Calculated properties

| Formula | Space group | Case | Method | Remark | Result | measured |
|---|---|---|---|---|---|---|
| Cu3VO6 | Cmc21 | - | r2SCAN+U | - | average volume per atom 13 Å³ per atom | - |
| MoF₃ (molybdenum(III) fluoride) | R3̄c, No. 167 | - | Meep, on r2SCAN with the gap of HSE06 | - | WGP ER (λ = 365 nm) 0.0 dB; transmission of the wire grid at 365 nm 96 % | - |
| Ga₂Ti₂O₇ | C2/m, No. 12 | - | r2SCAN+U | - | calculated min. direct gap 3.77 eV | - |
| CaIrSi3 | I4mm | - | r2SCAN meta-GGA | - | r2SCAN resistivity of a square wire of width 8 nm at 300 K 41.1 uOhm cm | - |
| LiSbO₃ (lithium metaantimonate) | Pnna, No. 52 | - | harmonic phonons in HSE06 (as a correction to r2SCAN's) | - | HSE06 mean phonon frequency ⟨ω⟩ 402 cm^-1; vibrational zero-point energy (ZPE) with the HSE06 hybrid functional 74.7 meV per atom; minimum phonon frequency over cell-doubling q-points from HSE06 (negative values denote imaginary frequencies) 68 cm^-1; highest HSE06 phonon frequency 808 cm^-1; one-dimensional root-mean-square displacement of oxygen at 0 K (HSE06) 0.0537 Å; ⟨F⟩_O (HSE06) 252 N/m | - |
| Fe₇GaAl₄ | P3̄m1, No. 164 | - | r2SCAN meta-GGA | - | highest magnetic moment on any atom 2.63 Bohr magnetons; saturation magnetisation μ_0M_s 1.29 T; magnitude of the spin polarisation of the Fermi-level density of states 52 %; ferromagnetic stabilization energy relative to the lowest competing magnetic order 23 meV per magnetic atom | - |
| Ge (germanium) | - | - | Boltzmann equation in r2SCAN | - | off-diagonal fraction κOD/κL at 300 K (BTE, r2SCAN) 0.51 %; lattice thermal conductivity anisotropy ratio κ_max/κ_min at 300 K (BTE, r2SCAN) 1.00; lowest directional κL at 300 K (r2SCAN, phonon BTE) 62.24 W/mK; average phonon linewidth-to-frequency ratio at 300 K from the Boltzmann transport equation with r2SCAN 0.42 %; lattice thermal conductivity (κxx + κyy + κzz)/3 at 300 K in r2SCAN 62.2 W/mK | thermal conductivity = 60 W/(m K) (300 K, handbook value) |
| AgCuZnSnTe4 | I-4 | - | r2SCAN meta-GGA | - | ρ 5.92 g cm⁻³; energy relative to the most stable decomposition products 10 meV per atom; cohesive energy Ec 2.84 eV per atom; Fermi-level density of states 0.02 per eV per atom | - |
| monoclinic Li2ZrO3 | C2/c | - | r2SCAN meta-GGA | - | magnetic moment 0.0 Bohr magnetons per atom | - |
| HfSi₂O₆ | C2/c, No. 15 | - | Boltzmann equation in r2SCAN | - | off-diagonal fraction κOD/κL at 300 K (BTE, r2SCAN) 2.73 %; lattice thermal conductivity anisotropy ratio κ_max/κ_min at 300 K (BTE, r2SCAN) 1.54; κ_lat along the lowest-conductivity axis (T = 300 K, r²SCAN) 8.86 W/mK; average phonon linewidth-to-frequency ratio at 300 K from the Boltzmann transport equation with r2SCAN 1.10 %; average lattice thermal conductivity at 300 K from the Boltzmann transport equation with r2SCAN 10.75 W/mK | - |
| CuNb₂Te₄(101̄) | Pm, No. 6 | - | r2SCAN+rVV10 | - | surface energy γ 0.5 J/m^2 | - |
| ScInO₃ | P6₃cm, No. 185 | - | r2SCAN meta-GGA | - | largest principal value of the r2SCAN BTE lattice thermal conductivity tensor at 300 K 3.65 W/mK; lattice thermal conductivity enhancement on isotopic purification at 300 K (r2SCAN) 0.56 % | - |
| NiFeO(PO₄) | Pnma, No. 62 | - | r2SCAN+U | - | average volume per atom 11 Å³ per atom | volume = 10.75 Å³/atom (diffraction) |
| Er2Ir3Sn5 | Cmc21 | (041) surface | r2SCAN meta-GGA | - | surface energy γ 1.2 J/m^2 | - |
| PrPdSb | P63/mmc | (10-13) surface | r2SCAN meta-GGA | - | surface energy γ 1.0 J/m^2 | - |
| MoOs3 | Pm-3m | - | r2SCAN meta-GGA | - | magnetic moment 0.0 Bohr magnetons per atom | - |
| Mg₂GaCr₃S₈ | R3̄m, No. 166 | - | HSE06 hybrid DFT | - | calculated min. direct gap 2.38 eV | - |
| Pb3Zn3V2TeO14 | P321 | - | r2SCAN+rVV10 | - | ρ 6.42 g cm⁻³; energy relative to the most stable decomposition products -8 meV per atom; cohesive energy Ec 4.76 eV per atom | density = 6.343 g/cm³ (trigonal, X-ray density) |
| MgHg2ZnSe4 | I-4 | temperature: 300 | Boltzmann equation in r2SCAN | - | average lattice thermal conductivity at 300 K from the Boltzmann transport equation with r2SCAN 0.79 W/mK; lowest directional κL at 300 K (r2SCAN, phonon BTE) 0.78 W/mK; lattice thermal conductivity anisotropy ratio κ_max/κ_min at 300 K (BTE, r2SCAN) 1.03; average phonon linewidth-to-frequency ratio at 300 K from the Boltzmann transport equation with r2SCAN 5.16 %; off-diagonal fraction κOD/κL at 300 K (BTE, r2SCAN) 13.12 % | - |
| Cu6MnNbSe8 | F-43m | - | r2SCAN meta-GGA | without scattering by spins | κL along a at 300 K (BTE, r2SCAN) 4.98 W/mK; lattice thermal cond. κ_latt ∥ b (T = 300 K, r2SCAN, Boltzmann eq.) 4.98 W/mK; κph ∥ c (300 K, BTE, r2SCAN) 4.98 W/mK; isotopically pure average lattice thermal conductivity at 300 K (r2SCAN, BTE) 5.04 W/mK; largest principal value of the r2SCAN BTE lattice thermal conductivity tensor at 300 K 4.98 W/mK | - |
| orthorhombic tungsten hemicarbide | - | - | DFT (PBEsol) | - | ρ 17.09 g cm⁻³; energy relative to the most stable decomposition products 66 meV per atom; Fermi-level density of states 0.47 per eV per atom | W2C (hexagonal): density = 17.3 g/cm³ (theoretical (fully dense), approximate) |
| HfNi₁₂Zn₃ | P4/mmm, No. 123 | - | r2SCAN meta-GGA | the magnetic order is undecided | highest magnetic moment on any atom 0.58 Bohr magnetons; saturation magnetisation μ_0M_s 0.28 T; magnitude of the spin polarisation of the Fermi-level density of states 66 %; ferromagnetic stabilization energy relative to the lowest competing magnetic order 1 meV per magnetic atom | - |
| HfVCl₆ | P3̄1c, No. 163 | - | r2SCAN+U+rVV10 | - | compression modulus 18 GPa | - |
| ZrSiO4 | I41/amd | - | PBE0 | without LO-TO splitting | highest optical phonon frequency at Γ 1018 cm^-1 | highest zone-centre phonon = 1008 cm⁻¹ (zircon, tetragonal, Raman spectroscopy) |